Ba2AlSbO6 (P4/mmm) by PBE (remark: doubtful) → elastic stiffness constant C44 115.9 GPa, νH 0.209, longitudinal sound speed in the polycrystalline material 6.394 km s⁻¹, S-wave velocity of the polycrystalline material 3.877 km s⁻¹, Debye temperature ΘD from the average sound velocity 537.5 K
TaNb2CN2 (P-6m2) by MACE-MPA-0 (machine-learned potential) → elastic stiffness constant C44 76.18 GPa, νH 0.342, longitudinal sound speed in the polycrystalline material 6.882 km s⁻¹, S-wave velocity of the polycrystalline material 3.375 km s⁻¹, Debye temperature ΘD from the average sound velocity 506.1 K
Hf2Zr2SnS10 (P-3m1) by PET-OMAD-S+D3(BJ) (machine-learned potential) → elastic stiffness constant C44 18.18 GPa, νH 0.232
cubic VN by PBE → elastic stiffness constant C44 129.7 GPa, νH 0.280, longitudinal sound speed in the polycrystalline material 9.292 km s⁻¹, S-wave velocity of the polycrystalline material 5.134 km s⁻¹, Debye temperature ΘD from the average sound velocity 826.7 K; vs measured: Debye temperature 527 K (NaCl type, 298 K, diffraction, X-ray Debye-Waller factors); VN (Fm-3m): C44 133 GPa (film, line-focus acoustic microscopy), Poisson's ratio 0.256 (film, VRH average of measured elastic constants)
PbCu₂S₂ (I4/mmm, tetragonal) by PET-OMat-S (machine-learned potential) → elastic stiffness constant C44 3.65 GPa, νH 0.429, longitudinal sound speed in the polycrystalline material 3.354 km s⁻¹, S-wave velocity of the polycrystalline material 1.183 km s⁻¹, Debye temperature ΘD from the average sound velocity 152.4 K
NaMgBi (P4/nmm) by PET-MAD-S 1.6 (machine-learned potential) → elastic stiffness constant C44 17.42 GPa, νH 0.228, longitudinal sound speed in the polycrystalline material 3.239 km s⁻¹, S-wave velocity of the polycrystalline material 1.923 km s⁻¹, Debye temperature ΘD from the average sound velocity 206.6 K
TaSi₃C₂Ge₂ (P3m1, trigonal) by PET-MAD-S 1.6 (machine-learned potential) → elastic stiffness constant C44 45.45 GPa, νH 0.308, longitudinal sound speed in the polycrystalline material 5.866 km s⁻¹, S-wave velocity of the polycrystalline material 3.092 km s⁻¹, Debye temperature ΘD from the average sound velocity 408.1 K
face-centered cubic Pt by PBE → elastic stiffness constant C44 66.51 GPa; vs measured: C44 76.5 GPa (fcc)
ScTaInC (P6₃mc, hexagonal) by PET-OMAD-S (machine-learned potential) → elastic stiffness constant C44 72.87 GPa
PtNi₄ (R-3m, rhombohedral) by PET-OMat-S (machine-learned potential) → elastic stiffness constant C44 80.82 GPa, νH 0.305, longitudinal sound speed in the polycrystalline material 5.324 km s⁻¹, S-wave velocity of the polycrystalline material 2.819 km s⁻¹, Debye temperature ΘD from the average sound velocity 409.3 K
ordered GeS₀.₅Se₀.₅ (P4/mmm, tetragonal) by optB88-vdW → elastic stiffness constant C44 30.80 GPa, νH 0.202, longitudinal sound speed in the polycrystalline material 4.949 km s⁻¹, S-wave velocity of the polycrystalline material 3.026 km s⁻¹, Debye temperature ΘD from the average sound velocity 353.7 K
Al₂CS (R3m, rhombohedral) by PET-OMAD-S (machine-learned potential) → elastic stiffness constant C44 47.17 GPa
ZrSi5N8 (R-3m) by PET-OMat-S (machine-learned potential) → elastic stiffness constant C44 178.8 GPa
ZnSiN2 (R-3m) by PET-OMat-S (machine-learned potential) → elastic stiffness constant C44 24.07 GPa, νH 0.342, longitudinal sound speed in the polycrystalline material 7.524 km s⁻¹, S-wave velocity of the polycrystalline material 3.688 km s⁻¹, Debye temperature ΘD from the average sound velocity 597.4 K
Mg₄Ta₂Se₉ (P-3c1, trigonal) by SevenNet-0 (machine-learned potential) → elastic stiffness constant C44 10.49 GPa, νH 0.370, longitudinal sound speed in the polycrystalline material 3.568 km s⁻¹, S-wave velocity of the polycrystalline material 1.620 km s⁻¹, Debye temperature ΘD from the average sound velocity 189.8 K
LaYMn₂O₆ (P-3m1, trigonal) by SevenNet-l3i5 (machine-learned potential) → elastic stiffness constant C44 73.74 GPa, νH 0.327, longitudinal sound speed in the polycrystalline material 6.471 km s⁻¹, S-wave velocity of the polycrystalline material 3.283 km s⁻¹, Debye temperature ΘD from the average sound velocity 456.8 K
NbAlN₂ (P-6, hexagonal) by SevenNet-l3i5 (machine-learned potential) → elastic stiffness constant C44 71.15 GPa
Cu (Fm-3m) by r2SCAN → elastic stiffness constant C44 91.18 GPa, νH 0.341, longitudinal sound speed in the polycrystalline material 5.075 km s⁻¹, S-wave velocity of the polycrystalline material 2.492 km s⁻¹, Debye temperature ΘD from the average sound velocity 369.2 K; vs measured: C44 75.4 GPa (single crystal, 298 K, adiabatic), Poisson's ratio 0.34 (fcc, 298 K), longitudinal speed of sound 4.6 km/s (commercially pure copper M2), transverse speed of sound 2325 m/s (298 K, annealed), Debye temperature 342 K (value at absolute zero)
KYS₂ (R-3m, rhombohedral) by MACE-MPA-0+D3(BJ) (machine-learned potential) → elastic stiffness constant C44 31.08 GPa, νH 0.232, longitudinal sound speed in the polycrystalline material 5.226 km s⁻¹, S-wave velocity of the polycrystalline material 3.086 km s⁻¹, Debye temperature ΘD from the average sound velocity 347.2 K
Ga₂AlP₂Sb (P3m1, trigonal), fixed Ga₂AlAs₂Sb cell by PBEsol → elastic stiffness constant C44 33.83 GPa, νH 0.202, longitudinal sound speed in the polycrystalline material 4.974 km s⁻¹, S-wave velocity of the polycrystalline material 3.039 km s⁻¹, Debye temperature ΘD from the average sound velocity 342.9 K
Al2AsSb (P-4m2) by PET-OMat-S (machine-learned potential) → elastic stiffness constant C44 41.87 GPa, νH 0.260, Vickers hardness (empirical model) 4.946 GPa, longitudinal sound speed in the polycrystalline material 5.099 km s⁻¹, S-wave velocity of the polycrystalline material 2.903 km s⁻¹, Debye temperature ΘD from the average sound velocity 321.1 K
RuCoNiSi₆ (I4mm, tetragonal) by PET-OMat-S (machine-learned potential) → elastic stiffness constant C44 65.79 GPa, νH 0.362, longitudinal sound speed in the polycrystalline material 6.366 km s⁻¹, S-wave velocity of the polycrystalline material 2.961 km s⁻¹, Debye temperature ΘD from the average sound velocity 413.9 K
RuFe3Si4 (R3) by PET-OMat-S (machine-learned potential) → elastic stiffness constant C44 111.6 GPa
W₃Ta₃Co₇ (R3m, rhombohedral) by PET-OMat-S (machine-learned potential) → elastic stiffness constant C44 86.67 GPa, νH 0.300, longitudinal sound speed in the polycrystalline material 5.102 km s⁻¹, S-wave velocity of the polycrystalline material 2.729 km s⁻¹, Debye temperature ΘD from the average sound velocity 383.8 K